Computed values

HSE06 run on ScTa3Zr2 [P-62m] (remark: without LO-TO splitting) finished: highest Γ-point phonon frequency = 253 cm⁻¹
PBEsol run on PbSSeSn [Cm] (remark: without LO-TO splitting) finished: highest Γ-point phonon frequency = 244 cm⁻¹
PET-OMAD-S (machine-learned potential) run on MgPd2Sb [Fm-3m] (remark: without LO-TO splitting) finished: highest Γ-point phonon frequency = 233 cm⁻¹
r²SCAN run on BiO8SbV2 [P2], biaxially strained by +3% in the (100) plane (remark: without LO-TO splitting) finished: highest Γ-point phonon frequency = 902 cm⁻¹
LDA run on CuGaY2 [Fm-3m] (remark: without LO-TO splitting) finished: highest Γ-point phonon frequency = 168 cm⁻¹
MACE-MPA-0 (machine-learned potential) run on O6RuSrTe [P312], at 20 GPa (remark: without LO-TO splitting) finished: highest Γ-point phonon frequency = 700 cm⁻¹
LDA run on 1T-platinum disulphide (remark: doubtful: it relaxed to a cell whose proportions differ from the given one's by over 8%; without LO-TO splitting) finished: highest Γ-point phonon frequency = 338 cm⁻¹; vs lab value: PtS2 (P-3m1): highest zone-centre phonon 343 cm⁻¹ (film, Raman)
PBEsol run on Ag3GeIn2 [P6/mmm] (remark: without LO-TO splitting) finished: highest Γ-point phonon frequency = 207 cm⁻¹
r²SCAN run on Al2N4ScY [C2/m] (remark: without LO-TO splitting) finished: highest Γ-point phonon frequency = 688 cm⁻¹
MACE-MPA-0 (machine-learned potential) run on Mg2YPt2 [I4/mmm] (remark: without LO-TO splitting) finished: highest Γ-point phonon frequency = 341 cm⁻¹
PBEsol run on CaCdF6Hg [Imm2], at the lattice parameters of SrCaHgF6 (remark: without LO-TO splitting) finished: highest Γ-point phonon frequency = 334 cm⁻¹
PBEsol run on CaPZr [P4/nmm] (remark: without LO-TO splitting) finished: highest Γ-point phonon frequency = 283 cm⁻¹
HSE12s run on AuPt [P-6m2] (remark: without LO-TO splitting) finished: highest Γ-point phonon frequency = 134 cm⁻¹
HSE06 run on Cu2Ni [I4/mmm], at the lattice parameters of NiAu2 (remark: without LO-TO splitting) finished: highest Γ-point phonon frequency = 141 cm⁻¹
r²SCAN run on Bi2In5PSb2 [R3m], at the lattice parameters of Ga5PBi2Sb2 (remark: without LO-TO splitting) finished: highest Γ-point phonon frequency = 352 cm⁻¹
PET-OMAD-S (machine-learned potential) run on AsFSrZn [P4/nmm] (remark: without LO-TO splitting) finished: highest Γ-point phonon frequency = 285 cm⁻¹
r²SCAN run on CsIn2KO2 [Cm] (remark: without LO-TO splitting) finished: highest Γ-point phonon frequency = 399 cm⁻¹
PBEsol run on Ir2NiSc3 [Cmmm] (remark: without LO-TO splitting) finished: highest Γ-point phonon frequency = 288 cm⁻¹
SevenNet-l3i5+D3(BJ) (machine-learned potential) run on As3GaIn4Sb2 [Cm] (remark: without LO-TO splitting) finished: highest Γ-point phonon frequency = 223 cm⁻¹
SevenNet-0 (machine-learned potential) run on Mg2Pd2Y [I4/mmm] (remark: without LO-TO splitting) finished: highest Γ-point phonon frequency = 301 cm⁻¹
PBEsol run on gallium mononitride (GaN), biaxially strained by +2% in the (11-20) plane (remark: without LO-TO splitting) finished: highest Γ-point phonon frequency = 647 cm⁻¹; vs lab value: unstrained GaN (P63mc): highest zone-centre phonon 692 cm⁻¹ (300 K, inelastic x-ray scattering)
r²SCAN run on S2SeTe2Zn5 [Cm], biaxially strained by +1% in the (001) plane (remark: without LO-TO splitting) finished: highest Γ-point phonon frequency = 305 cm⁻¹
PET-OMAD-S+D3(BJ) (machine-learned potential) run on Mg3Nb2O8 [R-3m] (remark: without LO-TO splitting) finished: highest Γ-point phonon frequency = 864 cm⁻¹
LDA run on GeLi2S4Si [Fmm2] (remark: without LO-TO splitting) finished: highest Γ-point phonon frequency = 526 cm⁻¹
r²SCAN run on Rb5CuO2Te [P4/mmm] (remark: without LO-TO splitting) finished: highest Γ-point phonon frequency = 622 cm⁻¹
rVV10 run on AcF2I [P-3m1] (remark: without LO-TO splitting) finished: highest Γ-point phonon frequency = 322 cm⁻¹
r²SCAN run on Cs2Pb2Se4Sr [C2/m], biaxially strained by -0.5% in the (001) plane (remark: without LO-TO splitting) finished: highest Γ-point phonon frequency = 178 cm⁻¹
PET-MAD-S 1.6 (machine-learned potential) run on BeHSbSr [P3m1], uniaxial strain ε = -1.5% along [0001] (remark: without LO-TO splitting) finished: highest Γ-point phonon frequency = 1542 cm⁻¹
r²SCAN run on trinickel silicide (Ni3Si) [Pm-3m] (remark: without LO-TO splitting) finished: highest Γ-point phonon frequency = 338 cm⁻¹
HISS run on Ir2MoTi3 [Cmmm] (remark: without LO-TO splitting) finished: highest Γ-point phonon frequency = 325 cm⁻¹
r²SCAN run on Be2CdTe4Zn [P3m1] (remark: without LO-TO splitting) finished: highest Γ-point phonon frequency = 478 cm⁻¹
r²SCAN+rVV10 run on S2Te2VW [P3m1] (remark: without LO-TO splitting) finished: highest Γ-point phonon frequency = 392 cm⁻¹